Within GGA-PBEsol, AlB2-type TiB2 (P6/mmm) (-4.5% biaxial strain in the (0001) plane) is found to have a cell volume per atom of 8 A^3/atom. In the lab, unstrained TiB2 (P6/mmm) shows a volume of 8.59 Å³/atom (diffraction). Nb3Au5 (Im-3m, No. 229) was studied in GGA-PBEsol, where its electronic DOS in a window of about ±0.4 eV centered on the Fermi energy equals 1.191 states/eV per atom and its ω_max(Γ) of the simulation cell equals 171.7 1/cm. ZnSiN2 (P3m1) was studied in GLLB-SC, where its hole eff. mass (directional harmonic avg.) equals 0.730 m_e. wurtzite ZnTe was studied in DFT-LDA, where its bulk modulus K equals 57 GPa. Experimentally, ZnTe (F-43m) has a bulk modulus of 51 GPa. MgCd3Te4 (Cm, No. 8) was studied in PET-OMAD-S (machine-learned potential), where its E_f equals -0.5 eV atom⁻¹. Within PET-OMat-S (machine-learned potential), AlB2-type NbB2 is found to have a Voigt–Reuss–Hill shear modulus of 203.0 GPa, an E_Hill of 484.3 GPa, a c11 of 563.9 GPa, a c12 of 87.63 GPa, a c13 of 165.8 GPa and a c33 of 407.5 GPa. Experiment gives it a Young's modulus of 630 GPa. Within r²SCAN, Cu3Au-type PdCu3 is found to have a lowest optical-branch frequency at the BZ center (negative for an imaginary mode) of 147.5 1/cm. beta-Li3Sb (+1.6% uniaxial deformation along [110]) was studied in GGA-PBEsol, where its longitudinal sound velocity vl (polycrystalline) equals 4.461 km s⁻¹, its transverse wave speed cT in a polycrystalline solid equals 2.799 km s⁻¹ and its elastic Debye temperature θD equals 355.1 K. Within SCAN, LuNi2Si2 (I4/mmm, No. 139) (remark: doubtful: it includes the strain energy of another functional's geometry) is found to have an E_f of -0.8 eV atom⁻¹. Within GW (G₀W₀@PBE), ScInN2 (P3m1, No. 156) is found to have a theoretical minimum direct band gap of 1.873 eV. Within GGA-PBE, AlBAs2 (P-4m2, No. 115) is found to have a cell volume per atom of 18 A^3/atom. Within r²SCAN, L21 ZrCu2In is found to have an electronic DOS in a window of about ±0.2 eV centered on the Fermi energy of 0.315 states/eV per atom and a mean carrier speed at the Fermi energy of 7.298 10⁵ m/s.